Calculated properties

MACE-MPA-0 (machine-learned potential) run on Al5Cu4 (space group P-1) finished: lowest optical phonon at the zone centre (negative if imaginary) = 81.90 cm⁻¹
optB88-vdW run on wurtzite mercury telluride, on the lattice of CdTe finished: elastic constant C44 = 8.25 GPa, Poisson's ratio (Hill average) = 0.390, longitudinal speed of sound in a polycrystal = 2.666 km/s, transverse speed of sound in a polycrystal = 1.130 km/s, elastic Debye temperature = 114.6 K; vs experiment: unstrained HgTe (F-43m): Poisson's ratio 0.35 (290 K, Hill average from single-crystal stiffnesses), longitudinal speed of sound 2.76 km/s (298 K), Debye temperature 141.5 K
r2SCAN+SOC run on Zr2GaB (space group R-3m) finished: formation energy = -0.55 eV per atom
DFT-HSE06 run on VRbN2 (space group Fd-3m) finished: volume = 17.3 Å³ per atom
N12 run on Nb2MoGe2Si4 (space group C2), at 6 GPa finished: density of states within about 0.2 eV of the Fermi level = 0.346 states/eV per atom
DFT-PBEsol run on ordered Cd0.6Zn0.4Te (space group Cm), +0.8% biaxial strain in the (100) plane finished: computed smallest direct gap = 0.796 eV; vs experiment: Cd0.6Zn0.4Te (alloy, F-43m): band gap 1.84 eV (film, 4.5 K, exciton photoluminescence plus binding energy)
DFT-PBEsol run on NbLu2LiO6 (space group P2_1/c), -0.8% biaxial strain in the (010) plane finished: computed band gap = 3.53 eV
PET-OMAD-S (machine-learned potential) run on Ga2AlN3 (space group Cmc2_1) finished: volume = 11.1 Å³ per atom
DFT-PBEsol run on 3C-silicon carbide (space group F-43m) (remark: without LO-TO splitting) finished: highest zone-center phonon = 789 cm⁻¹; vs experiment: highest zone-centre phonon 797.5 cm⁻¹ (3C (zinc blende), 292 K, FTIR reflectance)
mBJ run on Mg2BeTe3 (space group Cmc2_1) finished: computed band gap = 3.46 eV
vdW-DF-C09 run on Ni2ZrSb (space group Fm-3m) (remark: doubtful: it includes the strain energy of another functional's geometry) finished: formation energy = -0.41 eV per atom
DFT-PBEsol run on NiCo5 (space group Cmmm), +0.8% uniaxial strain along [100] finished: density of states within about 0.2 eV of the Fermi level = 1.107 states/eV per atom, spin polarisation near the Fermi level = -72.85 %, largest spin moment on one atom = 1.682 μB, energy relative to the unstrained cell = 0.400 meV/atom, uniaxial stress, positive in tension = 1.468 GPa
SCAN+rVV10 run on Ni2VSi (space group P2_1/m), at 20 GPa finished: reflectance at 589 nm = 56.69 %, refractive index at 589 nm = 3.680, extinction coefficient at 589 nm = 3.476, refractive index at 193 nm = 1.856, extinction coefficient at 193 nm = 2.023
PET-OMat-S (machine-learned potential) run on YVO4 (space group I41/amd) finished: volume = 13.8 Å³ per atom; vs experiment: volume 13.28 Å³/atom (diffraction)
DFT-HSE06 run on BeLi2SiTe4 (space group P1) finished: hole mass (harmonic mean over directions) = 0.594 m_e
r2SCAN+rVV10 run on MoSeTe (space group Cm), -1.5% biaxial strain in the (100) plane (remark: doubtful) finished: electron effective mass = 0.53 electron masses